Calculations on Sc2O3 (Pbca) (biaxially strained by +3.6% in the (100) plane) with BEEF-vdW yield a calculated minimum vertical band gap of 3.951 eV. Measurements on unstrained Sc2O3 (cubic, Ia-3) find a band gap of 6.0 eV.
Calculations on FeCo2Pt3 (Cm) with r2SCAN meta-GGA yield a density of states within about 0.2 eV of the Fermi energy of 0.784 states/eV per atom, a spin polarisation in the vicinity of the Fermi level of -56.01 % and a maximum atom-resolved spin moment of 3.068 Bohr magnetons.
Calculations on Ta2Rh2GaAl (P-6m2) with WC yield a calculated band gap of 0.00 eV.
Calculations on epsilon-TeI4 (biaxially strained by -1.2% in the (001) plane) with SevenNet-0+D3(BJ) (machine-learned potential) yield an E_strain of 0.544 meV per atom and a mean in-plane stress σ∥ (positive = tensile) of -0.189 GPa.
Calculations on ScIn2Al2N5 (R3m) (R3m order with 40% unlike pairs) with PET-OMat-S (machine-learned potential) yield an energy relative to the R3m ordering with 20% unlike pairs of -9.612 meV per atom.
Calculations on BaNa2HfSe4 (I-42m) with r2SCAN meta-GGA yield a calculated band gap of 2.82 eV.
Calculations on PbZn5Te6 (P3m1) with r2SCAN meta-GGA yield a mean atomic volume of 31.0 Å^3/atom.
Calculations on Cr3Ir (Immm) with TM (remark: doubtful: it includes the strain energy of another functional's geometry) yield a ΔHf of 0.07 eV/atom.
Calculations on BaYMn4P4 (P4/mmm) (at 3 gigapascals) with HSE12s yield a calculated band gap of 0.00 eV.
Calculations on TaNbB4 (Cmmm) with HSE06 hybrid DFT yield a density of states within about 0.4 eV of the Fermi energy of 0.270 states/eV per atom.
Calculations on SnPbS2 (Pmmm) with GGA-PBEsol yield a mean atomic volume of 24.7 Å^3/atom.
Calculations on Cu2HgAl2S5 (Cc) with r2SCAN meta-GGA yield an average electron effective mass of 0.20 m₀.
With MACE-MPA-0 (machine-learned potential), we obtain for YTaNi2Sn2 (R3m) a mean atomic volume of 19.6 Å^3/atom.
With MS2, we obtain for InGaCdO4 (R3m) (at the lattice parameters of InGaZnO4) an average electron effective mass of 0.21 m₀.
With GGA-PBEsol, we obtain for L12 TiPd3 (Pm-3m) (biaxially strained by -1.2% in the (111) plane) a mean atomic volume of 14.2 Å^3/atom. When unstrained TiPd3 (Pm-3m) is measured, the volume is 13.94 Å³/atom (diffraction).
With PET-OMat-S (machine-learned potential), we obtain for WMoIr2Ru4 (Amm2) a ΔHf of -0.22 eV/atom.
With rev-vdW-DF2, we obtain for S (P21/c) a mean atomic volume of 23.9 Å^3/atom. When it is measured, the volume is 26.50 Å³/atom (diffraction).
Calculations on Cs3Bi (P63/mmc) (on the lattice of Fr3Bi) with GGA-PBEsol yield a density of states within about 0.2 eV of the Fermi energy of 0.530 states/eV per atom.
Calculations on RbZn4P3 (R-3m) with r2SCAN meta-GGA yield a lattice constant a of 4.022 angstrom, a cell length c of 35.27 angstrom, a crystallographic density Dx of 4.436 g/cm^3 and an average distance from each atom to its closest neighbor of 2.508 angstrom.
Calculations on URe2 (P6_3/mmc) (+1% uniaxial strain parallel to [0001]) with GGA-PBEsol yield a mean atomic volume of 17.6 Å^3/atom. Experiment gives unstrained URe2 (P63/mmc) a volume of 18.24 Å³/atom (diffraction).
Calculations on RuPd3Ge4 (Pm) with SOGGA11 (remark: doubtful: it includes the strain energy of another functional's geometry) yield a ΔHf of -0.50 eV/atom.
Calculations on ScCrMo4 (C2/m) with GGA-PBEsol yield a density of states within about 0.2 eV of the Fermi energy of 0.775 states/eV per atom.
With DFT-LDA, we obtain for CuCo5 (Cmmm) (biaxially strained by +1.5% in the (100) plane) a density of states within about 0.2 eV of the Fermi energy of 1.145 states/eV per atom, a spin polarisation in the vicinity of the Fermi level of -70.05 % and a maximum atom-resolved spin moment of 1.622 Bohr magnetons.
With G0W0+BSE, we obtain for CsPbGeO3F (P-6m2) a binding energy of the lowest zero-momentum exciton of 1.306 eV, a lowest bright exciton energy of 3.785 eV and a refractive index at 589 nm including excitonic effects of 2.019.
Calculations on Ta4Rh (I4/m) (biaxially strained by +1.5% in the (001) plane) with BEEF-vdW yield a density of states within about 0.2 eV of the Fermi energy of 0.771 states/eV per atom.
Calculations on Mn4FeIr3 (I4/mmm) with rev-vdW-DF2 yield a net magnetization of 1.84 μB/atom.
With DFT-LDA, we obtain for TaRu2In (Fm-3m) (shear strain of +6.75% between the [110] and [001] directions) (remark: doubtful: the average over energy may be far from the value at the Fermi level itself, and can even change the other way) a density of states within about 0.2 eV of the Fermi energy of 0.116 states/eV per atom.
Calculations on UFeGa (P-62m) with GGA-PBEsol yield a lattice constant a of 6.433 angstrom, a cell length c of 3.916 angstrom, a crystallographic density Dx of 12.91 g/cm^3, an average distance from each atom to its closest neighbor of 2.568 angstrom, a shortest Fe–neighbor distance in the first coordination shell of 2.479 angstrom and a longest Fe–X distance (X = first-shell neighbor) of 2.743 angstrom. When it is measured, a = 6.731 Å (Fe2P type).
Calculations on Na2SnSeTe (P2_1/m) with r2SCAN meta-GGA (remark: doubtful) yield a hole eff. mass (directional harmonic avg.) of 0.421 m₀.
Calculations on Nb5Si3 (I4/mcm) with HSE06 hybrid DFT yield a density of states within about 0.4 eV of the Fermi energy of 0.327 states/eV per atom.
Calculations on WPd4 (I4/m) with SevenNet-l3i5 (machine-learned potential) yield a ΔHf of -0.11 eV/atom.
Calculations on La3Sc2In2N7 (I4/mmm) with r2SCAN meta-GGA yield a crystallographic density Dx of 6.507 g/cm^3, an average distance from each atom to its closest neighbor of 2.259 angstrom, a lattice constant a of 3.515 angstrom, a cell length c of 34.46 angstrom and an avg. NN distance at the La site (6 neighbors) of 2.572 angstrom.